Calculated properties

GeSiO4 (Pc, monoclinic), +3% (001) biaxial strain by PBE0@PBE -> calculated E_g (direct) 7.440 eV
Mo2SSe3 (P-6m2, hexagonal) by PET-MAD-S 1.6+D3(BJ) (machine-learned potential) -> average volume per atom 19.9 Å3/atom
TiSSe, atomically thin sheet, constrained to the SnSSe lattice by DFT (LDA) -> calculated E_g (direct) 0.258 eV
RuMo (P-6m2, hexagonal), -1% uniaxial strain parallel to [11-20] by DFT-r2SCAN -> density of states N(E) averaged over approximately E_F ± 0.2 eV 0.812 states/eV per atom, mean carrier speed at the Fermi energy 5.396 10⁵ m/s
AuPdLi2 (Fm-3m, cubic) by rVV10 -> average volume per atom 14.3 Å3/atom
Ga3NSe3 (P-62m, hexagonal), at 3 gigapascals by PBE+D3(BJ) -> length of lattice vector a 7.234 Å, lattice constant c 3.624 Å, volumetric mass density 4.652 g/cc, average nearest-neighbor distance 2.046 Å, smallest first-neighbour distance of gallium 1.841 Å, longest Ga bond length in the first coordination shell 1.841 Å
1T-HfSe2 (P-3m1, trigonal) by PBE+D3(BJ) -> average volume per atom 24.2 Å3/atom
klockmannite CuSe, +1.5% (0001) biaxial strain by DFT-PBE -> (0001) out-of-plane strain -0.582 %
AuLi2Ge (F-43m, cubic) by rSCAN -> density of states N(E) averaged over approximately E_F ± 0.2 eV 0.247 states/eV per atom, mean carrier speed at the Fermi energy 10.08 10⁵ m/s
GaB3N2As2 (Pmm2, orthorhombic) by rVV10 (remark: doubtful: the gap is so narrow that the bands may be inverted) -> electron effective mass m* 0.51 m0
ZrWO5 (I4mm) by DFT (LDA) -> calculated E_g (direct) 1.210 eV
Ge4S2SeTe (Pm, monoclinic), -1% (001) biaxial strain by rev-vdW-DF2 -> strain energy per atom 1.538 meV atom⁻¹, avg. in-plane stress (+ = tension) -0.961 GPa
MoW3S7Te, atomically thin sheet by DFT-r2SCAN -> calculated bandgap energy 1.69 eV
NiCo5Fe6 (Cmmm, orthorhombic), +1% (001) biaxial strain by CHGNet 0.3.0 (machine-learned potential) (remark: doubtful: it relaxed to a cell whose proportions differ from the given one's by over 8%) -> strain energy per atom 1.055 meV atom⁻¹, avg. in-plane stress (+ = tension) 1.468 GPa
In5N2Sb3 (I-4m2, tetragonal), +0.8% (001) biaxial strain by PET-OMat-S (machine-learned potential) -> strain energy per atom 0.708 meV atom⁻¹, avg. in-plane stress (+ = tension) 0.520 GPa
TiSnPb2O6 (I4mm, tetragonal) by rSCAN -> average volume per atom 12.9 Å3/atom
Zn5CdS6 (R3m, rhombohedral), +2% uniaxial strain parallel to [0001] by Stillinger-Weber (force field) -> average volume per atom 20.7 Å3/atom
Sn2Ge2SSe3 (Pm, monoclinic), at 3 gigapascals by r²SCAN+rVV10 -> length of lattice vector a 4.359 Å, b-axis length 3.887 Å, lattice constant c 10.86 Å, volumetric mass density 5.882 g/cc, average nearest-neighbor distance 2.570 Å, smallest first-neighbour distance of tin 2.586 Å
YSc2In2N5 (Cm) by DFT-PBEsol -> average volume per atom 12.4 Å3/atom
C16 NiZr2 by DFT-PBEsol -> density of states N(E) averaged over approximately E_F ± 0.2 eV 1.099 states/eV per atom
Cd4Sc (I4/m, tetragonal) by DFT-r2SCAN -> total DOS at the Fermi energy 0.469 states/eV per atom
SnSiO4 (Cmmm, orthorhombic), +1% (010) biaxial strain by PET-MAD-S 1.6 (machine-learned potential) -> average volume per atom 10.1 Å3/atom
TiGe (P63/mmc, hexagonal), wurtzite starting geometry by DFT-PBEsol -> density of states N(E) averaged over approximately E_F ± 0.2 eV 0.272 states/eV per atom, mean carrier speed at the Fermi energy 3.207 10⁵ m/s, total energy with respect to the P63/mmc structure 0.34 meV atom⁻¹
SnZrTe4 (Cmmm, orthorhombic) by DFT-PBEsol -> density of states N(E) averaged over approximately E_F ± 0.2 eV 0.548 states/eV per atom
NbWO4 (Cmmm, orthorhombic) by DFT-PBE -> density of states N(E) averaged over approximately E_F ± 0.2 eV 0.502 states/eV per atom
TaFeBa2O6 (P4/mmm, tetragonal) by DFT-PBEsol -> net spin moment 0.41 μB per atom
NaSH (P4/nmm) by PBE0@PBE -> calculated E_g (direct) 5.136 eV
Bi2Te3, atomically thin sheet, uniaxially strained by +2% along a shortest lattice vector by DFT-PBEsol -> electron affinity (EA) 4.58 eV
cubic CsCdCl3 (Pm-3m) by DFT-PBEsol -> average volume per atom 28.1 Å3/atom [lab value: volume 28.12 Å³/atom (diffraction)]
WSSe, sheet, on the lattice of TiSSe by rSCAN (remark: doubtful) -> valence band maximum below the vacuum level 5.82 eV
In2Co3Te2 (R-3m, rhombohedral), ferromagnetic (0001) planes stacked antiferromagnetically by BLYP (remark: doubtful: it includes the strain energy of another functional's geometry) -> ΔE vs. the FM-initialized calculation 27.77 meV per Co atom
PtTiSi (Pnma, orthorhombic), +1.6% (001) biaxial strain by PET-OMAD-S (machine-learned potential) -> strain energy per atom 7.056 meV atom⁻¹, avg. in-plane stress (+ = tension) 4.729 GPa